Calculated properties

We ran r2SCAN+D3(BJ)-ATM on F₆NaRh in R3̄ and found that its volume is 14 Å³ per atom.
When ILiO₃ in P6₃ is calculated with SCAN+rVV10, the volume is 13 Å³ per atom. Measurements on it find a volume of 13.44 Å³/atom (diffraction).
We ran DFT (r2SCAN) on Co₃Mn₂RuSn₂ in Fmmm and found that its volume is 14 Å³ per atom.
When BaCdOPo in P63mc (+2.25% biaxial strain in the (10-10) plane) is calculated with DFT (PBEsol), the volume is 29 Å³ per atom.
When BNi₂ in I4/mcm ((001) biaxial strain, ε = +2%) is calculated with PET-MAD-S 1.6 (machine-learned potential), the volume is 9 Å³ per atom. Experimentally, unstrained BNi2 (I4/mcm) has a volume of 8.82 Å³/atom (diffraction).
When Te₂V in P3̄m1 is calculated with vdW-DF2, the volume is 30 Å³ per atom. When Te2V (C2/m) is measured, the volume is 24.47 Å³/atom (diffraction).
We ran DFT (PBEsol) on IrRu in R-3m and found that its volume is 14 Å³ per atom.
When AsCuZn₂ in Fm3̄m is calculated with r2SCAN-L, the volume is 16 Å³ per atom.